Simulation summary

Task: estimate the HSE06 result for Cl6 Cu1 Tc1 (#12).
Answer: calculated band gap 1.81 eV

Q: What does HSE06 give for BeIn2Cl4 (I-42m)?
A: The calculated band gap is 0.58 eV.

Task: estimate the HSE06 result for Rb2NaScBr6 (Fm-3m).
Answer: calculated band gap 4.52 eV

Task: estimate the HSE06 result for SrNiSi (P213).
Answer: calculated band gap 0.00 eV

Q: What does HSE06 give for Au2 Ge2 Pt1 Sn2 (#12)?
A: The calculated band gap is 0.00 eV.

Task: estimate the r2SCAN result for Mo1 N4 Sr3 (#31).
Answer: calculated band gap 2.51 eV

Q: What does HSE06 give for Ca2InGaN2 (P4mm)?
A: The calculated band gap is 0.00 eV.

Task: estimate the HSE06 result for RbNb3O8 (Pmmn).
Answer: calculated band gap 4.09 eV

Task: estimate the HSE06 result for C$_{28}$H$_{22}$N$_4$O$_2$ (#2).
Answer: calculated band gap 3.48 eV

Q: What does r2SCAN+rVV10 give for Ba2LaYS4 (P2/m)?
A: The calculated band gap is 0.00 eV.

Task: estimate the HSE06 result for Ba2 Lu1 O6 Rh1 (#225).
Answer: calculated band gap 0.98 eV

Q: What does HSE06 give for Cd1 F6 Li1 Sb1 (#149)?
A: The calculated band gap is 4.54 eV.

Task: estimate the HSE06 result for Au1 Ba1 Sm1 Te3 (#63) (remark: 4f levels left out).
Answer: calculated band gap 1.12 eV

Task: estimate the r2SCAN+rVV10 result for Ge1 Te3 Yb1 (#162).
Answer: calculated band gap 0.00 eV

Task: estimate the HSE06 result for F8 In2 Ra1 (#12).
Answer: calculated band gap 5.87 eV

Task: estimate the HSE06 result for LaBiO3 (P21/m).
Answer: calculated band gap 4.02 eV

Q: What does HSE06 give for Cs1 Se1 Te2 Y1 Zn1 (#63)?
A: The calculated band gap is 2.12 eV.

Q: What does r2SCAN+rVV10 give for Bi1 La1 S3 (#11)?
A: The calculated band gap is 1.50 eV.

Q: What does HSE06 give for beta-Cu$_2$HgI$_4$?
A: The calculated band gap is 1.78 eV.
When Cu2HgI4 (I-42m) is measured, the band gap is 1.96 eV (film, optical measurement).

Q: What does HSE06 give for 84R-SiC (R3m)?
A: The calculated band gap is 2.87 eV.
Experiment gives SiC (α, P63mc) a band gap of 3.0 eV (300 K).

Task: estimate the HSE06 result for Br6 Ce1 V1 (#12).
Answer: calculated band gap 1.61 eV

Task: estimate the HSE06 result for Cr1 Fe3 (#223).
Answer: calculated band gap 0.00 eV

Q: What does r2SCAN give for La1 Rh5 Y4 (#123)?
A: The calculated band gap is 0.00 eV.

Q: What does HSE06 give for Ga2MoO6 (P42/mnm)?
A: The calculated band gap is 2.00 eV.

Q: What does HSE06 give for Mo2 Nd1 O8 Rb1 (#60) (remark: 4f levels left out)?
A: The calculated band gap is 5.13 eV.

Q: What does HSE06 give for PuHBr2 (R3m)?
A: The calculated band gap is 3.18 eV.

Q: What does HSE06 give for H8 Mn1 N4 Na2 (#14)?
A: The calculated band gap is 2.94 eV.

Task: estimate the r2SCAN result for As3 La1 V1 (#57).
Answer: calculated band gap 0.00 eV

Q: What does r2SCAN give for Ba1 Ca1 In2 Sn2 (#164)?
A: The calculated band gap is 0.00 eV.

Task: estimate the HSE06 result for C$_{14}$H$_{18}$Ag$_2$I$_4$N$_2$ (#2).
Answer: calculated band gap 2.53 eV

Q: What does r2SCAN give for Ca2 La1 Nb1 O6 (#14)?
A: The calculated band gap is 3.81 eV.

Task: estimate the HSE06 result for C$_{13}$H$_9$N$_5$O$_5$Zn (#15).
Answer: calculated band gap 4.16 eV